DFT results

| crystal | symmetry | case | experimental value | functional | remark | result |
|---|---|---|---|---|---|---|
| Mn3Ga4 | Immm | - | - | DFT-PBEsol | - | V/N 13.6 Å³/atom |
| monoclinic AuAsTe | C2/c | - | - | DFT-HSE06 | - | mean distance between the arsenic site and the 4 closest atoms 2.626 Å |
| triclinic C₁₈H₄F₄N₄S₄ | P1̄ | at a pressure of 1.5 GPa | - | HSE06+D3 | - | calculated bandgap 1.78 eV |
| tetragonal ScTi₂Cr₃ | P4/mmm | - | - | DFT-PBEsol | doubtful | lattice parameter along the a axis 3.088 Å; unit cell dimension c 9.427 Å; ρ_calc 5.480 g/cm3; mean NN distance 2.657 Å; shortest Cr–X distance (X in the first shell) 2.606 Å; longest Cr bond length in the first coordination shell 3.088 Å |
| MoReSe2Te2 | P-6m2 | - | - | DFT-r2SCAN | - | DOS within ~0.2 eV of EF 0.431 states/eV per atom |
| half-Heusler HfPtPb | - | - | - | DFT-HSE06 | - | lattice parameter along the a axis 6.406 Å; ρ_calc 14.68 g/cm3; mean NN distance 2.774 Å |
| tetragonal YPt₂B₂C (yttrium platinum borocarbide) | I4/mmm | uniaxially strained by +1% along [001] | - | r2SCAN+SOC | - | DOS within ~0.2 eV of EF 0.345 states/eV per atom; ΔE vs. the undeformed cell 1.250 meV/atom; applied uniaxial stress (σ > 0 for tension) 3.150 GPa |
| tetragonal CoTi₃Cu₄ | P4mm | - | - | MACE-MPA-0 (machine-learned potential) | - | V/N 13.4 Å³/atom |
| orthorhombic W₂MoReSe₈ | Imm2 | +3% biaxial strain parallel to (010), zero out-of-plane strain | - | rev-vdW-DF2 | - | DOS within ~0.4 eV of EF 0.281 states/eV per atom; ΔE vs. the undeformed cell 19.88 meV/atom; mean in-plane stress σ∥ (positive = tensile) 4.736 GPa |
| rhombohedral KCd₂Hg₂P₃ | R3̄m | - | - | SCAN+rVV10 | - | calculated bandgap 0.00 eV |
| tetragonal Ba₃Sc₂Cr₂As₂O₅ | I4/mmm | -3% biaxial strain parallel to (100) | - | DFT-PBEsol | - | V/N 16.6 Å³/atom |
| tetragonal La₆FeCoSn₂ | I4mm | uniaxially strained by -2% along [100] | - | DFT-PBEsol | - | V/N 27.7 Å³/atom |
| cubic AuIn₂ | Fm3̄m | uniaxial [111] strain of +1.5%, laterally clamped | - | DFT (LDA) | - | DOS within ~0.2 eV of EF 0.344 states/eV per atom; Fermi velocity averaged over the Fermi surface 11.67 10⁵ m/s |
| monoclinic SrMg₂NiF₈ | P2/m | magnetic ordering: 120° spiral | - | rVV10+U | - | net magnetization 0.00 μ_B/atom |
| CoCN2 | P63/mmc | - | - | DFT-r2SCAN | - | DOS within ~0.4 eV of EF 0.327 states/eV per atom |
| C28H18N6 | P-1 | - | - | HSE06+D3(BJ) | - | calculated bandgap 0.46 eV |
| rhombohedral MgSc₂SiSe₆ | R3̄ | - | - | DFT (LDA) | - | elastic constant C13 37.84 GPa; elastic constant C33 121.2 GPa; elastic constant C44 33.11 GPa; polycrystalline Poisson's ratio ν (Hill average) 0.266; longitudinal wave velocity of the polycrystalline aggregate 4.376 km/s; S-wave velocity of the polycrystalline material 2.469 km/s |
| trigonal Cs₂LiCrBr₆ | P3̄m1 | magnetic ordering: 120° spiral | - | DFT-PBEsol | - | mean NN distance 2.761 Å |
| orthorhombic MgY₂Se₄ | Aem2 | - | - | DFT (LDA) | doubtful: it includes the strain energy of another functional's geometry | E − E(I4̄ ordering) 8.488 meV/atom |
| tetragonal Zr₂CrAg | P4/mmm | - | - | DFT-r2SCAN | - | calculated bandgap 0.00 eV |
| Sn3Ge12Si | R3m | -1.6% biaxial strain in the (0001) plane | - | DFT-HSE06 | - | mean in-plane stress σ∥ (positive = tensile) -2.743 GPa |
| trigonal RaSr₂Cd₆As₆ | P3̄1m | - | - | DFT-PBEsol | - | formation energy from the elements -0.59 eV atom⁻¹ |
| W2MoSe4Te2 | P-6m2 | - | - | r2SCAN+rVV10 | - | V/N 23.0 Å³/atom |
| rhombohedral Pb₃MgSnSe₅ | R3̄m | R3̄m-type order, 33% pairs of dissimilar atoms | - | DFT-PBEsol | - | E − E(R3m ordering) 0.032 meV/atom |
| orthorhombic PtCu₃ | Pmm2 | - | - | PET-OMat-S (machine-learned potential) | - | V/N 13.0 Å³/atom |
| tetragonal W₂CoPtNi₂ | P4mm | - | - | WC | - | DOS within ~0.2 eV of EF 1.077 states/eV per atom; spin polarization ratio near the Fermi energy -36.76 %; largest on-site spin moment 1.351 Bohr magnetons |
| orthorhombic Sn₅Si₄C | Imm2 | - | - | DFT-r2SCAN | - | formation energy from the elements 0.46 eV atom⁻¹ |
| trigonal CoPt | P3̄m1 | -0.5% biaxial strain parallel to (0001) | unstrained CoPt (P4/mmm): ordered moment 1.7 μB (powder, for Co, neutron diffraction) | DFT-PBEsol | - | DOS within ~0.2 eV of EF 0.709 states/eV per atom; Fermi velocity averaged over the Fermi surface 4.918 10⁵ m/s; spin polarization ratio near the Fermi energy -44.91 %; largest on-site spin moment 1.835 Bohr magnetons; orbital magnetic moment μL of the most magnetic species 0.080 Bohr magnetons; ΔE vs. the undeformed cell 1.034 meV/atom |
| Zr2Au4Mg3 | C2/m | on the lattice of Zr2Au4Zn3 | - | DFT-r2SCAN | - | DOS within ~0.2 eV of EF 0.506 states/eV per atom |
| orthorhombic ZrB (zirconium monoboride) | Pnma | - | - | mBEEF | - | DOS within ~0.2 eV of EF 0.588 states/eV per atom |
| monoclinic CaNb₂Se₆ | C2/m | - | - | MACE-MPA-0 (machine-learned potential) | - | formation energy from the elements -0.82 eV atom⁻¹ |
| monoclinic FeNi₂S₄ | C2/m | fixed FeV₂S₄ cell | - | DFT (LDA) | - | net magnetization 0.07 μ_B/atom |